We ran DD-RSH-CAM on Cs$_2$LiFeCl$_6$ (#225) (remark: not the ground state) and found that its computed band gap is 5.17 eV.
We ran r2SCAN0 on In$_2$GaAs$_3$ (#115) and found that its computed band gap is 1.37 eV.
When C$_2$H$_4$Se$_2$ (#33) is calculated with DD-RSH-CAM, the computed band gap is 3.59 eV.
We ran TPSSh on Sc2CuInO5 (P3m1) (remark: doubtful: the run may have ended in a false, metastable or unconverged electronic or spin state) and found that its computed band gap is 0.27 eV.
We ran DFT-HSE06 on H$_2$Ca$_2$O$_3$ (#164) (uniaxial strain ∥ [11-20]: -1.6%) and found that its computed band gap is 5.70 eV.
We ran DFT-r2SCAN on Cs$_2$Na$_2$HgSb$_2$ (#166) and found that its computed band gap is 1.06 eV.
We ran B3LYP on TaNb$_2$VO$_{10}$ (#8) and found that its computed band gap is 2.87 eV.
We ran DFT-PBEsol on Pb$_3$Te$_2$Br$_2$ (#12) (under biaxial strain of +1.5% in the (001) plane) and found that its computed band gap is 0.95 eV.
When ZrSnTeS2Se (Cm) is calculated with rVV10, the computed band gap is 0.00 eV.
When Sn$_3$Mn$_3$Se$_2$Te$_4$ (#156) is calculated with DFT-HSE06, the computed band gap is 0.00 eV.
We ran AM05 on trinickel carbide (Ni$_3$C) (#62) and found that its computed band gap is 0.00 eV.
We ran rVV10 on SbTe$_3$ (#63) and found that its computed band gap is 0.00 eV.
We ran M08-SO on CdZrSi$_2$O$_7$ (#5) and found that its computed band gap is 8.30 eV.
We ran HSE06+D3(BJ) on TiSn2NbSe8 (P3m1) (-1% biaxial strain in the (0001) plane) and found that its computed band gap is 0.00 eV.
When I-copper tungsten sulfide is calculated with DFT-HSE06, the computed band gap is 2.09 eV. Measurements on it find an optical gap of 2.1 eV (roughly, at an unstated temperature, by diffuse reflectance, on a powder).
When NiCu$_5$ (#65) (5 GPa) is calculated with AM05, the computed band gap is 0.00 eV.